Simulation summary

tetragonal WSi2 (space group I4/mmm), -2.25% uniaxial strain along [100] by rSCAN → volume 13 Å³ per atom; vs measured: unstrained WSi2 (I4/mmm): volume 13.48 Å³/atom (diffraction)
Tl2MnGeTe4 (space group I-42m), (001) biaxial strain, ε = +2.4% by DFT-PBEsol → lattice constant a 8.485 Å, lattice constant c 6.659 Å, density 7.250 g/cm³, mean distance to the nearest neighbour 2.814 Å, shortest distance from Mn to its first shell of neighbours 2.695 Å, longest distance from Mn to its first shell of neighbours 2.695 Å; vs measured: unstrained Tl2MnGeTe4 (I-42m): a = 8.399, c = 6.963 Å
ordered In0.5Ga0.5Se (space group P63mc) by PET-MAD-S 1.6+D3(BJ) (machine-learned potential) → lowest optical phonon at the zone centre (negative if imaginary) 17.99 cm⁻¹
Ba2TiTaO6 (barium titanium tantalum oxide) (space group P4/mmm), (001) biaxial strain, ε = -0.75% by vdW-DF-cx → volume 13 Å³ per atom
Ga2AlPAs2 (space group I-4m2), +3% (001) biaxial strain, out-of-plane dimension fixed by DFT-PBEsol → calculated band gap 0.5 eV
Sn3SSeTe (space group P3m1) by DFT (LDA) → lowest optical phonon at the zone centre (negative if imaginary) 51.46 cm⁻¹
C54-TiSi2, uniaxial [010] strain of +1% by DFT-PBEsol → density of states within about 0.2 eV of the Fermi level 0.366 states/eV per atom, energy relative to the unstrained cell 1.150 meV/atom, uniaxial stress, positive in tension 3.211 GPa
ordered Na0.5Li0.5Ta0.5Nb0.5O3 (space group C2) by DFT-PBE → hole mass (harmonic mean over directions) 2.181 m_e
HfSiO4 (space group Cmmm) by GW (G0W0 from PBE) → calculated band gap 3.8 eV; vs measured: HfSiO4 (amorphous): band gap 6.0 eV
ordered Ge0.5Si0.5O2 (space group Cmmm), (001) biaxial strain, ε = +1% by PBE0@PBE → calculated band gap 5.7 eV
YOI (space group P4/nmm) by PBE+D3(BJ) (remark: without LO-TO splitting) → highest zone-center phonon 507 cm⁻¹
NiCuAl3 (space group P3m1) by PET-OMat-S (machine-learned potential) (remark: without LO-TO splitting) → highest zone-center phonon 372 cm⁻¹
ordered Si0.5Ge0.5 (space group R-3m), same cell size and shape as SiSn by DFT-PBEsol → bulk modulus 22 GPa
ordered Ru2Ge0.5Sn0.5 (space group P-6m2) by MACE-MPA-0 (machine-learned potential) → elastic constant C11 265.7 GPa, elastic constant C12 276.9 GPa, elastic constant C13 138.7 GPa, elastic constant C33 334.7 GPa, elastic constant C44 8.81 GPa
ordered Ta0.5Nb0.5C (space group R-3m), at p = 5 GPa by DFT-PBE → volume 11 Å³ per atom
pyrite-type RuS2, (001) biaxial strain, ε = +0.75% by DFT-r2SCAN → volume 15 Å³ per atom; vs measured: unstrained RuS2 (Pa-3): volume 14.72 Å³/atom (diffraction)
TiAl (space group P-6m2), -1.6% biaxial strain in the (11-20) plane by DFT-PBEsol → volume 16 Å³ per atom
CdSnSTe (space group P3m1) by PET-MAD-S 1.6 (machine-learned potential) → lowest optical phonon at the zone centre (negative if imaginary) 18.04 cm⁻¹
BiSbTe3, freestanding sheet by DFT-PBEsol → electron affinity 4.3 eV
Ir3Pt intermetallic (space group Cmmm), uniaxial [100] strain of +0.8% by DFT-PBE → longest distance from Ir to its first shell of neighbours 2.770 Å, mean transverse strain -0.214 %
TaP (space group P-62m) by DFT (LDA) → formation energy -0.4 eV per atom
La4FeCuO8 (lanthanum iron copper oxide) (space group Cmmm), (010) biaxial strain, ε = -0.8% by DFT-PBEsol → calculated band gap 0.0 eV
ordered Sn0.5Ge0.5S2 (space group P-3m1) by GW (G0W0 from PBE) → calculated band gap 1.3 eV
K2Au3 (space group Immm), +3.6% biaxial strain in the (001) plane by PET-MAD-S 1.6 (machine-learned potential) → energy relative to the unstrained cell 23.79 meV/atom, mean in-plane stress, positive in tension 3.590 GPa
beta-MnO2 (space group P42/mnm), uniaxial [001] strain of +2% by MACE-MPA-0 (machine-learned potential) → volume 10 Å³ per atom; vs measured: unstrained MnO2 (P42/mnm): volume 9.25 Å³/atom (diffraction)
AlPS4 (space group P-42c), (001) biaxial strain, ε = +2.4% by PBE+D3(BJ) → lattice constant a 5.821 Å, density 2.178 g/cm³, mean distance to the nearest neighbour 2.108 Å, shortest distance from P to its first shell of neighbours 2.074 Å, longest distance from P to its first shell of neighbours 2.074 Å
In4NP3 (space group R3m) by GFN1-xTB (tight binding) → bulk modulus 65 GPa
Pb4SSeTe2 (space group Pmm2), +1.6% biaxial strain in the (001) plane, other dimensions held by DFT-r2SCAN (remark: doubtful: the result may have an error that comes from the set-up or the analysis) → electron effective mass 0.23 electron masses
Y6SiC2Pb (space group P4/mmm) by PET-OMAD-S (machine-learned potential) → lowest optical phonon at the zone centre (negative if imaginary) 75.14 cm⁻¹
CoCdCr4O8 (cobalt cadmium chromium oxide) (space group F-43m), same cell size and shape as CoZnCr4O8 by LDA+U → largest spin moment on one atom 2.914 μB
Zn2GeSiN4 (space group Pc) by PET-OMat-S (machine-learned potential) → bulk modulus 176 GPa
ordered Zr0.25Ti0.75O2 (space group Cm), at p = 5 GPa by DFT-PBE → volume 13 Å³ per atom